| Crystal | Space group | System | Method | Remark | Calculated bandgap [eV] | experiment |
|---|---|---|---|---|---|---|
| PdCuIn₂Bi | P3m1 | - | mBEEF | - | 0.00 | - |
| NbP₂ | C2/m | - | r²SCAN | - | 0.00 | - |
| CdAlPd₂ | Fm-3m | - | MS-B86bl | - | 0.00 | - |
| orthorhombic MnNiSi | - | - | HSE | - | 0.00 | - |
| CuF2 | P42/mnm | - | TPSS | - | 0.00 | - |
| PbZrO₃ | Amm2 | - | HSE06@PBE | - | 3.67 | - |
| Ca₄AgAuN₂ | Amm2 | (1+1) SL | HSE03 | - | 0.00 | - |
| GeSnC | I4₁md | - | HSE | doubtful: it relaxed to a cell whose proportions differ from the given one's by over 8% | 0.00 | - |
| CoPdSi₂ | P2₁ | - | GGA-PBEsol | - | 0.00 | - |
| HfZrAl | Amm2 | 1 + 1 superlattice | HSE | - | 0.00 | - |
| Nb4P2BN | P-3m1 | 1 + 1 superlattice | rSCAN | - | 0.00 | - |
| 3R-AgAlO₂ | - | - | AK13 | - | 2.11 | band gap = 3.2 eV (3-layer polytype, powder, diffuse reflectance) |